Task: estimate the GGA-PBEsol result for Fe3In [Fm-3m].
Answer: average volume per atom 13.1 Å^3/atom

Q: What does rev-vdW-DF2 give for TaW3S7Se [P3m1]?
A: The average volume per atom is 18.6 Å^3/atom.

Task: estimate the vdW-DF3-opt2 result for C3H5N3O8 [Cmc2_1, #36] (at 8 GPa).
Answer: average volume per atom 8.0 Å^3/atom
Experiment gives C3H5N3O8 (Cmc21) at ambient pressure a volume of 10.48 Å³/atom (293 K, diffraction).

Task: estimate the HISS result for Ta4CrW3N4 [I4mm, #107] (biaxially strained by +3% in the (001) plane).
Answer: average volume per atom 12.4 Å^3/atom

Task: estimate the HSE result for LiHg2AlSe4 [I-4, #82].
Answer: average volume per atom 26.0 Å^3/atom

Task: estimate the r²SCAN result for K3NaAg2SbBi [Pm, #6] (Pm atomic arrangement with 48% mixed pairs).
Answer: average volume per atom 33.1 Å^3/atom

Q: What does r²SCAN give for NbTaCo3Ir [R3m] (remark: doubtful)?
A: The average volume per atom is 13.7 Å^3/atom.

Task: estimate the GGA-PBEsol result for ordered Sn0.5Ge1.5Pb3 [I-4m2, #119] (biaxially strained by -1.5% in the (001) plane).
Answer: average volume per atom 34.3 Å^3/atom

Q: What does MEAM (force field) give for CrCo7 [P-6m2, #187]?
A: The average volume per atom is 11.1 Å^3/atom.

Task: estimate the r²SCAN result for MgHg2ZnTe4 [P3m1, #156].
Answer: average volume per atom 33.3 Å^3/atom

Q: What does r²SCAN give for Zr2VAg [P4/mmm, #123]?
A: The average volume per atom is 19.2 Å^3/atom.

Task: estimate the MS-B86bl result for Ir3Ge [Pm-3m, #221].
Answer: average volume per atom 14.1 Å^3/atom

Q: What does HSE give for Fr2NiF6 [Fm-3m, #225]?
A: The average volume per atom is 21.6 Å^3/atom.

Q: What does HSE give for ZnSiO3 [Amm2, #38]?
A: The average volume per atom is 13.1 Å^3/atom.
In experiments on ZnSiO3 (C2/c), the volume is 11.05 Å³/atom (diffraction).

Task: estimate the vdW-DF-cx result for Li2HCl [R-3m] (+3% biaxial strain in the (0001) plane).
Answer: average volume per atom 13.9 Å^3/atom

Task: estimate the vdW-DF2 result for BaAl2S4 [I422, #97].
Answer: average volume per atom 27.3 Å^3/atom

Q: What does PET-MAD-S 1.6 (machine-learned potential) give for Nb2VSiGe5 [C2, #5]?
A: The average volume per atom is 15.3 Å^3/atom.

Task: estimate the r²SCAN result for LiS [Fm-3m, #225].
Answer: average volume per atom 15.6 Å^3/atom

Task: estimate the GGA-PBEsol result for CdAs2 [I4_122, #98] (biaxially strained by -0.8% in the (100) plane).
Answer: average volume per atom 24.4 Å^3/atom

Task: estimate the vdW-DF result for stibivanite-2M (Sb2VO5) (alternating spin-up and spin-down (001) planes).
Answer: average volume per atom 16.6 Å^3/atom
In the lab, Sb2VO5 (C2/c) shows a volume of 14.76 Å³/atom (diffraction).

Q: What does r²SCAN give for CsSrCaO6I [R3, #146]?
A: The average volume per atom is 17.1 Å^3/atom.

Q: What does MACE-MPA-0 (machine-learned potential) give for C6H28N6S6Ge2 [P-1]?
A: The average volume per atom is 11.5 Å^3/atom.

Task: estimate the GGA-PBEsol result for AgBC4P4 [P-43m, #215].
Answer: average volume per atom 26.7 Å^3/atom

Task: estimate the mBEEF result for MnP-type WP [Pnma].
Answer: average volume per atom 14.1 Å^3/atom
Measurements on it find a volume of 14.39 Å³/atom (diffraction).

Task: estimate the r2SCAN+rVV10 result for CO2-III (at 2 GPa).
Answer: average volume per atom 11.7 Å^3/atom
Measurements on CO2 (Pa-3) at ambient pressure find a volume of 14.82 Å³/atom (150 K, diffraction).

Task: estimate the GGA-PBEsol result for α-LiIO3 (uniaxially strained by +2% along [0001]).
Answer: average volume per atom 13.0 Å^3/atom
When unstrained LiIO3 (P63) is measured, the volume is 13.44 Å³/atom (diffraction).

Q: What does rev-vdW-DF2 give for Li2TeCl6 [P-31m, #162] (uniaxially strained by +3% along [1-100])?
A: The average volume per atom is 23.8 Å^3/atom.

Task: estimate the SevenNet-l3i5 (machine-learned potential) result for AlB2-type CrB2 (uniaxially strained by -1% along [0001]).
Answer: average volume per atom 7.6 Å^3/atom
When unstrained CrB2 (P6/mmm) is measured, the volume is 7.82 Å³/atom (diffraction).

Q: What does HSE give for Cs2Rb2HgSb2 [R-3m, #166]?
A: The average volume per atom is 53.6 Å^3/atom.

Task: estimate the SOGGA11 result for Cs2SeS2 [Cmc2_1, #36] (uniaxially strained by -1% along [001]) (remark: doubtful: it relaxed to a cell whose proportions differ from the given one's by over 8%).
Answer: average volume per atom 52.2 Å^3/atom

Task: estimate the r²SCAN result for Fe2NiIrGe8 [Immm, #71].
Answer: average volume per atom 17.6 Å^3/atom

Q: What does GGA-PBEsol give for CsLaPb2O6 [P4/mmm, #123]?
A: The average volume per atom is 15.5 Å^3/atom.